DFT results

| Crystal | Symmetry | System | Method | Remark | Highest zone-center phonon frequency [cm-1] | measured |
|---|---|---|---|---|---|---|
| tetragonal B3As2Sb | I-4m2, #119 | +6.75% shear strain between [001] and [110] | PBEsol | without LO-TO splitting | 699 | - |
| ZrTiPd2Cu2Al2 | P-4m2 | - | PBEsol | without LO-TO splitting | 299 | - |
| tetragonal W2GaP (tungsten gallium phosphide) | P4mm, #99 | - | PBEsol | without LO-TO splitting | 311 | - |
| orthorhombic Cd2SnZn2Te5 (cadmium tin zinc telluride) | Imm2, #44 | - | r2SCAN | without LO-TO splitting | 168 | - |
| rhombohedral SnSi7 (tin silicide) | R3, #146 | - | PBEsol | without LO-TO splitting | 471 | - |
| monoclinic Sb3AlN3As | Pm, #6 | - | PBEsol | without LO-TO splitting | 727 | - |
| trigonal Mg2HgZn3Te6 (magnesium mercury zinc telluride) | P3m1, #156 | on the lattice of Cd2HgZn3Te6 | MACE-MPA-0 (machine-learned potential) | without LO-TO splitting | 257 | - |
| hexagonal Sc2WB6 (scandium tungsten boride) | P6/mmm, #191 | - | PET-OMAD-S (machine-learned potential) | without LO-TO splitting | 880 | - |
| SnSe | P3m1 | +2.4% biaxial strain in the (0001) plane | rVV10 | doubtful: it relaxed to a cell whose proportions differ from the given one's by over 8%; without LO-TO splitting | 155 | - |
| InGaS3 | Cmc21 | - | HSE06+D3 | without LO-TO splitting | 396 | - |
| trigonal CdHgZn2Se4 (cadmium mercury zinc selenide) | P3m1, #156 | +2.25% shear strain between [11-20] and [1-100] | r2SCAN | without LO-TO splitting | 226 | - |
| rhombohedral S | R-3, #148 | at 1 GPa | SevenNet-l3i5+D3(BJ) (machine-learned potential) | doubtful: it relaxed to a cell whose proportions differ from the given one's by over 8%; without LO-TO splitting | 494 | S (R-3) at ambient pressure: highest zone-centre phonon = 471 cm⁻¹ (183 K, Raman) |